1. NbWSe4 in P-6m2, +1.2% biaxial strain in the (0001) plane: PBE+D3(BJ) density of states N(E) averaged over approximately E_F ± 0.2 eV 0.469 states/eV per atom, strain energy per atom 3.548 meV per atom, avg. in-plane stress (+ = tension) 2.458 GPa
2. VMoN₂ in P-3m1, +3% (0001) biaxial strain, out-of-plane dimension fixed: WC density of states N(E) averaged over approximately E_F ± 0.2 eV 0.510 states/eV per atom, avg. Fermi velocity v_F 4.532 10⁵ m/s, strain energy per atom 38.36 meV per atom, avg. in-plane stress (+ = tension) 21.27 GPa
3. TiMo₂Si₆ in C222, +4.5% [010]/[001] shear strain: PBE density of states N(E) averaged over approximately E_F ± 0.2 eV 0.392 states/eV per atom
4. PtCu₂Al₃ in Fmm2, under 4.5 GPa: LDA density of states N(E) averaged over approximately E_F ± 0.2 eV 0.345 states/eV per atom
5. WTeO₆ in P4/mmm: PBE (remark: doubtful) density of states N(E) averaged over approximately E_F ± 0.2 eV 0.077 states/eV per atom
6. Ag₇Cd in Cmmm, biaxial ε_∥ = -1%, (010) plane: PBEsol density of states N(E) averaged over approximately E_F ± 0.2 eV 0.272 states/eV per atom, avg. in-plane stress (+ = tension) -1.303 GPa
7. PtAl2 in I4/mmm: PBEsol density of states N(E) averaged over approximately E_F ± 0.2 eV 0.240 states/eV per atom, avg. Fermi velocity v_F 9.663 10⁵ m/s
8. Ge₃C in P3m1: WC density of states N(E) averaged over approximately E_F ± 0.2 eV 0.147 states/eV per atom
9. VAlN in P4/nmm: optB86b-vdW density of states N(E) averaged over approximately E_F ± 0.2 eV 0.580 states/eV per atom
10. YbMn₂Sb₂ in P-3m1, biaxial ε_∥ = -1%, (0001) plane: PBE (remark: doubtful: the average over energy may be far from the value at the Fermi level itself, and can even change the other way) density of states N(E) averaged over approximately E_F ± 0.2 eV 0.884 states/eV per atom
11. Hf2Ti2VN5 in C2/m, +2% biaxial strain in the (001) plane, other dimensions held: PBE density of states N(E) averaged over approximately E_F ± 0.2 eV 0.390 states/eV per atom
12. Ni₃Ag₃GaBi in Pmm2, under 5 GPa: TPSS density of states N(E) averaged over approximately E_F ± 0.2 eV 0.536 states/eV per atom
13. PtPb4 in Ccce, on the lattice of PtSn4: r²SCAN density of states N(E) averaged over approximately E_F ± 0.2 eV 0.342 states/eV per atom
14. Hf₂AlTiC₄ in Pmmm, uniaxial strain ∥ [100]: +1%: PBE density of states N(E) averaged over approximately E_F ± 0.2 eV 0.334 states/eV per atom
15. Nb2Te3Se in P3m1: PBE density of states N(E) averaged over approximately E_F ± 0.2 eV 0.842 states/eV per atom
16. sodium antimonide in Pmm2, under 2 GPa: LDA (remark: doubtful) density of states N(E) averaged over approximately E_F ± 0.2 eV 0.194 states/eV per atom, avg. Fermi velocity v_F 7.443 10⁵ m/s
17. TaRu₂Al in P4/mmm, +1.5% [100]/[001] shear strain: PBE density of states N(E) averaged over approximately E_F ± 0.2 eV 0.235 states/eV per atom, avg. Fermi velocity v_F 4.596 10⁵ m/s
18. Au₃Pd₂Cu₂Al₂ in P3m1, uniaxial strain ∥ [0001]: +1.5%: rSCAN density of states N(E) averaged over approximately E_F ± 0.2 eV 0.322 states/eV per atom
19. V₂PtNiSi₂ in R3m: PBEsol density of states N(E) averaged over approximately E_F ± 0.2 eV 0.928 states/eV per atom, DOS spin polarization near E_F 87.69 %, maximum spin magnetic moment on a single atom 1.180 μB
20. NiCuAl in F-43m: PW91 density of states N(E) averaged over approximately E_F ± 0.2 eV 0.503 states/eV per atom, avg. Fermi velocity v_F 6.904 10⁵ m/s
21. SrZn2Ge2 in I4/mmm, -1% biaxial strain in the (001) plane: r²SCAN density of states N(E) averaged over approximately E_F ± 0.2 eV 0.192 states/eV per atom, strain energy per atom 1.483 meV per atom, avg. in-plane stress (+ = tension) -1.209 GPa
22. PdNi in P-6m2, +2.25% (10-10) biaxial strain, out-of-plane dimension fixed: PBEsol density of states N(E) averaged over approximately E_F ± 0.2 eV 2.035 states/eV per atom, avg. Fermi velocity v_F 2.105 10⁵ m/s, DOS spin polarization near E_F -81.94 %, maximum spin magnetic moment on a single atom 0.874 μB, strain energy per atom 17.28 meV per atom, avg. in-plane stress (+ = tension) 9.131 GPa
23. Co in Fm-3m: PBEsol density of states N(E) averaged over approximately E_F ± 0.2 eV 1.121 states/eV per atom, avg. Fermi velocity v_F 3.856 10⁵ m/s, DOS spin polarization near E_F -73.17 %, G_H 120.3 GPa, Young's modulus (Voigt–Reuss–Hill average) 311.0 GPa, C11 344.5 GPa [expt.: Young's modulus = 199.7 GPa (β (fcc), 298 K), C11 = 225 GPa (298 K); Co (P63/mmc): shear modulus = 76.532 GPa]
24. CoAu₂CuSn₄ in P2/m, uniaxial [001] strain of +1.5%, laterally clamped: PBEsol density of states N(E) averaged over approximately E_F ± 0.2 eV 0.531 states/eV per atom, strain energy per atom 1.907 meV per atom, uniaxial stress (tension positive) 2.122 GPa
25. GeSi3C3Sn in P3m1, +2.4% biaxial strain in the (11-20) plane, other dimensions held: LDA density of states N(E) averaged over approximately E_F ± 0.2 eV 0.140 states/eV per atom, strain energy per atom 17.96 meV per atom, avg. in-plane stress (+ = tension) 8.404 GPa
26. B2 NiAl in Pm-3m, -0.8% uniaxial strain along [001]: r²SCAN density of states N(E) averaged over approximately E_F ± 0.2 eV 0.397 states/eV per atom, avg. Fermi velocity v_F 7.626 10⁵ m/s, strain energy per atom 0.166 meV per atom, uniaxial stress (tension positive) -0.566 GPa
27. NaCl-type aluminum phosphide: r²SCAN density of states N(E) averaged over approximately E_F ± 0.2 eV 0.281 states/eV per atom, avg. Fermi velocity v_F 6.437 10⁵ m/s, ΔE relative to the ZB phase 372.6 meV per atom
28. MoReS2Se2 in P3m1, at 3 GPa: optB88-vdW density of states N(E) averaged over approximately E_F ± 0.2 eV 0.539 states/eV per atom
29. Al₃Sn in P6₃/mmc, keeping the Ti₃Sn lattice: PBEsol density of states N(E) averaged over approximately E_F ± 0.2 eV 0.441 states/eV per atom
30. Li2NaGa2 in I4/mmm: PBEsol density of states N(E) averaged over approximately E_F ± 0.2 eV 0.395 states/eV per atom
31. Ti3MoRuCo in P4mm, -0.5% biaxial strain in the (001) plane: PBE density of states N(E) averaged over approximately E_F ± 0.2 eV 0.761 states/eV per atom, DOS spin polarization near E_F -7.20 %, maximum spin magnetic moment on a single atom 0.517 μB, strain energy per atom 1.004 meV per atom, avg. in-plane stress (+ = tension) -1.860 GPa
32. SrCuOTe in Cmcm: PBE+U density of states N(E) averaged over approximately E_F ± 0.2 eV 0.504 states/eV per atom